Simulation summary

compound & symmetry & system & theory & remark & cell volume per atom [Å^3/atom] & experimental value \\
\hline
In4N3Sb & P3m1 & - & GGA-PBEsol & - & 19.1 & - \\
Mn3Pt2 & P4/mmm & -1% uniaxial strain along [100] & r²SCAN & not the ground state; doubtful & 15.0 & - \\
YScCu2Ga2 & P-3m1 & at 6 GPa & SevenNet-0 (machine-learned potential) & - & 16.7 & - \\
InAsS3Se & P1 & - & GGA-PBEsol & - & 25.8 & - \\
C4N6 & Cmce & - & HSE06+D3(BJ) & - & 14.3 & volume = 14.21 Å³/atom (150 K, diffraction) \\
Y2VFeO2Se4 & C2/m & - & HSE & doubtful & 17.1 & - \\
ZnGeO3 (zinc metagermanate) & C2/m & - & rigid-ion Morse (force field) & - & 10.6 & - \\
RbScC2O6 & R-3 & - & mBEEF & - & 14.0 & - \\